First-principles data

We ran MACE-MPA-0 (machine-learned potential) on SrNiH₆ (R-3m) and found that its bulk modulus is 44 GPa.
When K₄BeAs₂ (R-3m) is calculated with PBEsol, the volume is 33.5 Å³ per atom. In the lab, it shows a volume of 34.33 Å³/atom (diffraction).